Calculated properties

Crystal  Space group  System  Functional  Result  lab value
rhombohedral WS<sub>2</sub>  -  -  PBE+D3(BJ)  volume 17.4 Å³/atom  volume 17.74 Å³/atom (diffraction)
Al<sub>3</sub>PAsSb  P3m1  neutral Sb vacancy, 24-atom cell  TPSS  computed gap between filled and empty levels 0.000 eV  -
NaMoSO  R3m  (11-20) surface, 7.6 Å film  optB86b-vdW  work function 2.89 eV  -
rock-salt KCl  Fm-3m  (001) surface, 15.6 Å film  HSE06  electron affinity 0.97 eV  KCl (Fm-3m): electron affinity 0.413 eV